Simulation summary

Within BLYP, calcium magnesium oxide (CaMgO2) (Pmmn, No. 59) is found to have a mean atomic volume of 12.1 A^3/atom.

Ge (P43212) was studied in HSE06, where its mean atomic volume equals 20.8 A^3/atom. Experiment gives it a volume of 20.45 Å³/atom (diffraction).

TiIn3 (I4/mmm, No. 139) was studied in LDA, where its mean atomic volume equals 19.7 A^3/atom.

TiNbGaAl (Pmmm, No. 47) (+2% biaxial strain in the (100) plane) was studied in PET-OMat-S (machine-learned potential), where its mean atomic volume equals 16.5 A^3/atom.

KTlInTaSe4 (I222) was studied in PET-OMAD-S (machine-learned potential), where its mean atomic volume equals 29.8 A^3/atom.

Within r2SCAN+SOC, Ga3PAsBi (Imm2, No. 44) is found to have a mean atomic volume of 24.7 A^3/atom.

Within TM, TaMo2SiC4 (P3m1, No. 156) is found to have a mean atomic volume of 12.1 A^3/atom.

Within r2SCAN, MgAu2ZnIn (P3m1, No. 156) is found to have a mean atomic volume of 19.5 A^3/atom.

Within r2SCAN, Mo3Au2 (I4/mmm, No. 139) is found to have a mean atomic volume of 16.4 A^3/atom.

Within HSE06, LaNiO2 (P4/mmm) (-2.4% biaxial strain in the (001) plane) (remark: doubtful) is found to have a mean atomic volume of 12.7 A^3/atom.

Within Stillinger-Weber (force field), HgZn3Se4 (R3m, No. 160) is found to have a mean atomic volume of 24.0 A^3/atom.

Within TM, NbV3W2 (P3m1) is found to have a mean atomic volume of 14.9 A^3/atom.